DFT results

Within r2SCAN meta-GGA, SrLaGaO4 (I4mm) (-1.5% biaxial strain in the (100) plane) is found to have a strain-induced change in total energy of 6.079 meV atom⁻¹ and an average in-plane stress (tensile positive) of -4.735 GPa. Zr$_4$GeSb$_7$ (Pm, #6) (ε$_{biax}$ = -1.6% in the (001) plane) was studied in DFT-LDA, where its electronic density of states near the Fermi level (within about 0.4 eV) equals 0.287 states/eV per atom. GeSi$_2$N$_4$ (Pm, #6) (uniaxial strain ε = -1.6% along [100]) was studied in GFN1-xTB (tight binding), where its strain-induced change in total energy equals 1.403 meV atom⁻¹ and its stress along the uniaxial loading direction (positive for tension) equals -2.342 GPa. Within DFT (PBEsol), AgY$_2$O$_4$ (I4/mmm, #139) (remark: doubtful) is found to have an electronic density of states near the Fermi level (within about 0.2 eV) of 0.074 states/eV per atom. ZnSnO$_2$ (P2$_1$/m, #11) was studied in rVV10, where its V/N equals 16.1 Å^3/atom. Hf$_2$TaN$_3$ (Cm, #8) was studied in revTPSS, where its computed electronic band gap equals 0.00 eV. As measured, Mn2CaGe2 (I4/mmm) has an ordered moment of 2.7 μB (for Mn, 2 K, neutron diffraction). Mn$_2$CaGe$_2$ (I4/mmm, #139) was studied in DFT (PBE), where its electronic density of states near the Fermi level (within about 0.2 eV) equals 0.550 states/eV per atom, its spin polarisation near the Fermi level equals -31.94 % and its largest local magnetic moment (spin contribution) equals 2.342 μB. Within DFT (PBEsol), AgSc$_2$KO$_4$ (C2/m, #12) (+3% [100] uniaxial strain, lateral dimensions fixed) is found to have an average distance from each atom to its closest neighbor of 2.145 Å, a shortest bond length from Ag to its first coordination sphere of 2.251 Å and a maximum distance from Ag to its first-shell neighbors of 2.251 Å.